DFT results

In experiments on CuScO2 (P63/mmc), the volume is 12.78 Å³/atom (11 K, diffraction). copper scandium oxide in #123 was studied in DFT-PBE, where its average volume per atom equals 10.7 Å³ per atom. Within MACE-MPA-0 (machine-learned potential), CdSnSe$_{2}$ in #99 (remark: doubtful: it includes the strain energy of another functional's geometry) is found to have a formation energy of -0.26 eV/atom. Measurements on unstrained PdSi (Pnma) find a volume of 14.65 Å³/atom (diffraction). Within DFT-PBEsol, MnP-type palladium monosilicide in #62 ((010) biaxial strain, ε = +1.5%) is found to have an average volume per atom of 14.6 Å³ per atom. WHf5Cr2N8 in Cm was studied in DFT-HSE06 (remark: not the ground state), where its highest spin magnetic moment among all atomic sites equals 2.221 μ_B. Ga$_{2}$NP in #156 (same cell size and shape as Al$_{2}$NP) was studied in PET-OMAD-S (machine-learned potential), where its G$_{Hill}$ equals 53.71 GPa, its Young's modulus (Voigt–Reuss–Hill average) equals 141.0 GPa, its elastic tensor component C$_{11}$ equals 188.3 GPa, its elastic tensor component C$_{12}$ equals 85.60 GPa, its elastic tensor component C$_{13}$ equals 81.25 GPa and its elastic tensor component C$_{33}$ equals 266.4 GPa. Within DFT-r2SCAN, YTiFe4 in F-43m (remark: doubtful: it includes the strain energy of another functional's geometry) is found to have a formation energy of -0.05 eV/atom. Within DFT (LDA), MoCoNi in P3m1 is found to have a calculated VBM–CBM gap of 0.00 eV. Within DFT-PBEsol, MnFeCo2Ni4 in Pmm2 (+1.2% uniaxial strain along [001]) is found to have a cell parameter a of 3.479 Å, a lattice parameter b of 3.487 Å, a unit cell dimension c of 7.064 Å, a density of 8.980 g/cm3, a mean NN distance of 2.455 Å and a shortest Fe–neighbor distance in the first coordination shell of 2.438 Å. Within LAK, ordered In$_{0.5}$Al$_{0.5}$N in #160 is found to have an average volume per atom of 13.3 Å³ per atom. Within DFT-PBEsol, CaRuO3 in Imma is found to have a magnetic moment per atom of 0.28 Bohr magnetons per atom. Measurements on unstrained ZrO2 (monoclinic, P21/c) find a smallest direct gap of 5.3 eV (electron energy loss spectroscopy). Within HSE06@PBE, rutile-type zirconium dioxide ((001) biaxial strain, ε = +1%) is found to have a calculated min. direct gap of 5.605 eV. In$_{4}$GaAl$_{2}$P$_{7}$ in #160 (under uniaxial strain of +3% in the [11$\bar{2}$0] direction) was studied in DFT-PBE, where its electron effective mass equals 0.10 m₀. Within DFT-PBE, ordered Hf$_{1.5}$Zr$_{0.5}$N in #38 ((100) biaxial strain, ε = +0.75%) is found to have a longest N bond length in the first coordination shell of 2.290 Å and a strain perpendicular to the (100) plane of -0.378 %. rhombohedral BiAlO$_{3}$ in #161 (under uniaxial strain of +1.2% in the [0001] direction) was studied in DFT-PBEsol, where its strain energy equals 0.954 meV/atom and its uniaxial stress (+ tensile, − compressive) equals 2.490 GPa. RbK3Se2 in P6/mmm was studied in DFT-PBEsol (remark: without LO-TO splitting), where its highest optical phonon frequency at Γ equals 167 1/cm. Within DFT (LDA), Pb2CuMgO4 in P4/mmm is found to have a formation energy of -1.03 eV/atom.